Calculated properties

## In2AlSb3 (P3m1, #156)
GGA-PBEsol results
formation energy: -0.08 eV per atom

## Al2WMo (Fm-3m)
r2SCAN meta-GGA results
volume: 15.0 Å³ per atom

## CoTe2 (Pnnm, #58)
GGA-PBEsol results
lattice constant a: 5.259 Å
lattice constant b: 6.192 Å
lattice constant c: 3.860 Å
density: 8.300 g/cm³
mean distance to the nearest neighbour: 2.537 Å
experiment: a = 5.318, b = 6.319, c = 3.886 Å (single crystal, 293 K, single-crystal X-ray diffraction, on the paper's own axes), density 8 g/cm³ (marcasite, from X-ray cell)

## LuBiO3 (R-3, #148), lattice fixed to that of LaBiO3
HSE06 hybrid DFT results
calculated smallest direct gap: 4.313 eV